Computed values

Formula & Space group & Case & Theory & Remark & Result & experiment \\
\hline
CoNiGe & P3m1 & on the lattice of PdNiGe & WC & - & N(E) within ~0.2 eV of E$_F$ 0.997 states/eV per atom; electron spin polarization in an energy window around E$_F$ -45.68 %; largest atomic spin magnetic moment 1.392 Bohr magnetons & - \\
Hf3S2Se3Te & P3m1 & +2.4% biaxial strain in the (0001) plane & rev-vdW-DF2 & - & N(E) within ~0.2 eV of E$_F$ 0.100 states/eV per atom; E$_{strained}$ − E$_{unstrained}$ 10.77 meV per atom; average in-plane stress (σ$_{xx}$ + σ$_{yy}$)/2 (tensile > 0) 2.995 GPa & - \\
hexagonal Rh1 Ru3 & P$\bar{6}$m2 & (0001) biaxial strain, ε = -0.5% & WC & - & N(E) within ~0.2 eV of E$_F$ 0.889 states/eV per atom; average v$_F$ 5.246 10⁵ m/s & - \\
monoclinic C1 Si3 & P2$_1$/m & - & DFT-PBEsol & - & N(E) within ~0.2 eV of E$_F$ 0.170 states/eV per atom & - \\
rhombohedral Ge1 Te2 Zn1 & R$\bar{3}$m & - & WC & - & N(E) within ~0.2 eV of E$_F$ 0.311 states/eV per atom; average v$_F$ 6.998 10⁵ m/s & - \\
hcp Zr & - & - & DFT-PBE & - & N(E) within ~0.2 eV of E$_F$ 0.996 states/eV per atom & - \\
Y & Fm-3m & at 6 GPa & AM05+SOC & - & N(E) within ~0.2 eV of E$_F$ 1.269 states/eV per atom & - \\
orthorhombic Al8 Ca1 Y1 & Cmmm & +1.2% axial strain in the [010] direction & DFT (LDA) & - & N(E) within ~0.2 eV of E$_F$ 0.469 states/eV per atom; E$_{strained}$ − E$_{unstrained}$ 0.595 meV per atom; tension-positive uniaxial stress 1.046 GPa & - \\
monoclinic Ge2 In2 S1 Te4 & Cm & - & DFT (LDA) & - & N(E) within ~0.2 eV of E$_F$ 0.348 states/eV per atom & - \\
Sr2IrNiO6 & I4/m & - & optB88-vdW & doubtful & N(E) within ~0.2 eV of E$_F$ 0.483 states/eV per atom; electron spin polarization in an energy window around E$_F$ 7.37 % & - \\
face-centered cubic Ba & - & - & DFT (r2SCAN) & - & N(E) within ~0.2 eV of E$_F$ 1.475 states/eV per atom; elastic constant C$_{11}$ 5.98 GPa; elastic constant C$_{12}$ 8.63 GPa; elastic constant C$_{44}$ 8.13 GPa & - \\
cubic Al2 Dy1 & Fd$\bar{3}$m & - & WC & - & N(E) within ~0.2 eV of E$_F$ 4.818 states/eV per atom; electron spin polarization in an energy window around E$_F$ -86.01 %; largest atomic spin magnetic moment 4.797 Bohr magnetons & ordered moment 9.1 μB (for Dy, neutron diffraction) \\
orthorhombic Ni4 Si1 Tb1 & Cmmm & (001) biaxial strain, ε = -1% & DFT-PBE & - & N(E) within ~0.2 eV of E$_F$ 1.395 states/eV per atom; electron spin polarization in an energy window around E$_F$ -56.63 %; largest atomic spin magnetic moment 5.805 Bohr magnetons; E$_{strained}$ − E$_{unstrained}$ 2.152 meV per atom; average in-plane stress (σ$_{xx}$ + σ$_{yy}$)/2 (tensile > 0) -2.606 GPa & - \\
rhombohedral Ge1 Pb2 Pd3 & R$\bar{3}$m & - & DFT-PBE & - & N(E) within ~0.2 eV of E$_F$ 0.512 states/eV per atom & - \\
tetragonal Cu2 Hf1 Sb4 Sr1 & P4mm & pressure: 4 GPa & rSCAN & - & N(E) within ~0.2 eV of E$_F$ 0.338 states/eV per atom & - \\
MnRhNiSn & F-43m & - & revPBE & - & N(E) within ~0.2 eV of E$_F$ 0.734 states/eV per atom; average v$_F$ 4.152 10⁵ m/s; electron spin polarization in an energy window around E$_F$ -33.82 %; largest atomic spin magnetic moment 3.625 Bohr magnetons & - \\